First-principles data

Task: estimate the WC result for monoclinic CuNCO (space group Cm, no. 8) (+3.6% uniaxial strain along [010], other dimensions held).
Answer: computed lowest direct bandgap 2.763 eV

Task: estimate the AM05 result for rock salt columbium carbide (space group Fm-3m, no. 225).
Answer: bulk elastic modulus 320 GPa
In the lab, it shows a bulk modulus of 300 GPa (room-temperature experiment of Brown et al. 1966).

Q: What does PET-OMat-S (machine-learned potential) give for ScAsS (space group P4/nmm)?
A: The lowest q = 0 optical phonon frequency ν_opt (minus sign if imaginary) is 81.80 cm-1.

Task: estimate the DFT (r2SCAN) result for monoclinic MoMnCl5 (space group C2/c, no. 15).
Answer: magnetization M 0.3 μ_B/atom

Task: estimate the DFT (LDA) result for trigonal diphosphorus triselenide (space group P-3m1, no. 164).
Answer: Voigt–Reuss–Hill shear modulus 23.52 GPa, Hill-averaged Young's modulus 60.74 GPa, elastic constant C11 136.4 GPa, elastic constant C12 37.93 GPa, elastic constant C13 20.05 GPa and elastic constant C33 55.27 GPa

Q: What does DFT-PBEsol give for Al3Se3S (space group R-3m)?
A: The heat of formation is -0.8 eV atom⁻¹.

Q: What does SevenNet-0 (machine-learned potential) give for CsAu2PO4 (space group I-42m) (remark: without LO-TO splitting)?
A: The maximum zone-center phonon frequency (no LO-TO splitting) is 825 cm-1.

Q: What does PET-OMat-S (machine-learned potential) give for hexagonal CaAg2 (space group P6/mmm, no. 191)?
A: The lowest q = 0 optical phonon frequency ν_opt (minus sign if imaginary) is 53.98 cm-1.

Q: What does hybrid DFT (HSE06) give for orthorhombic YPd (space group Cmcm, no. 63) (on the lattice of YCu)?
A: The density of electronic states g(E) within roughly 0.2 eV on either side of the Fermi level is 0.531 states/eV per atom, the Fermi velocity averaged over the Fermi surface is 5.574 10⁵ m/s, the Voigt–Reuss–Hill shear modulus is 31.45 GPa, the Hill-averaged Young's modulus is 84.75 GPa, the Poisson's ratio ν_H in the Hill approximation is 0.347 and the longitudinal wave velocity of the polycrystalline aggregate is 4.275 km s⁻¹.

Task: estimate the DFT-PBEsol result for trigonal Ni2AuIn2 (space group P3m1, no. 156) (at 4 GPa).
Answer: mean atomic volume 16 Å³/atom

Task: estimate the DFT (LDA) result for trigonal Pb2As2S3Po2 (space group P-3m1, no. 164).
Answer: mean atomic volume 25 Å³/atom

Q: What does r²SCAN+rVV10 give for PbSiC2 (space group Pmm2) (remark: doubtful)?
A: The Fermi velocity averaged over the Fermi surface is 7.141 10⁵ m/s.

Task: estimate the WC result for Cr2B (space group I4/mcm).
Answer: reflectance (589 nm) 56.12 %, refractive index at a wavelength of 589 nm 3.546, imaginary part of the refractive index at 589 nm 3.414, refractive index at a wavelength of 193 nm 1.368 and imaginary part of the refractive index at 193 nm 2.225

Q: What does hybrid DFT (HSE06) give for monoclinic Rh3VAs4 (space group Pm, no. 6)?
A: The density of electronic states g(E) within roughly 0.2 eV on either side of the Fermi level is 0.249 states/eV per atom, the spin polarization around the Fermi energy is -47.80 % and the largest atomic spin magnetic moment is 1.693 Bohr magnetons.

Task: estimate the RPA@r²SCAN result for cubic Ti3Ru (space group Pm-3n, no. 223).
Answer: heat of formation -0.2 eV atom⁻¹

Q: What does DFT (LDA) give for tetragonal MgCdSc3Ag (space group I4/mmm, no. 139)?
A: The density of electronic states g(E) within roughly 0.4 eV on either side of the Fermi level is 1.086 states/eV per atom.

Q: What does DFT (r2SCAN) give for monoclinic ordered MnSi0.5Ge0.5 (space group P2_1, no. 4)?
A: The magnetization M is 1.1 μ_B/atom.
As measured, MnSi0.5Ge0.5 (alloy, B20 cubic chiral, P213) has a saturation moment per atom of 0.5 μB (high-field magnetization).

Task: estimate the HSE06+BSE result for C8H14O4 (space group P1) (+1% biaxial strain in the (010) plane).
Answer: binding energy of the first direct exciton 4.101 eV, lowest bright exciton energy 5.880 eV and refractive index n at 589 nm with electron-hole interaction 1.645

Task: estimate the DFT-PBEsol result for hexagonal TaVIr6 (space group P-6m2, no. 187).
Answer: density of electronic states g(E) within roughly 0.2 eV on either side of the Fermi level 0.363 states/eV per atom

Task: estimate the DFT (r2SCAN) result for tetragonal CaAl2Po4 (space group I422, no. 97).
Answer: average electron effective mass 0.26 m0

Task: estimate the DFT-PBEsol result for trigonal Co6N (space group P-31m, no. 162).
Answer: mean atomic volume 10 Å³/atom

Q: What does MACE-MPA-0 (machine-learned potential) give for Mn3Co4Al (space group Cmmm) (+2.25% biaxial strain in the (001) plane)?
A: The mean atomic volume is 12 Å³/atom.

Task: estimate the BLYP result for Sn3Ge3Se5Te (space group P4mm).
Answer: computed band-gap energy 0.4 eV

Task: estimate the hybrid DFT (HSE06) result for rhombohedral Ti2V3Rh (space group R-3m, no. 166) (on the lattice of Hf2V3Rh).
Answer: computed band-gap energy 0.0 eV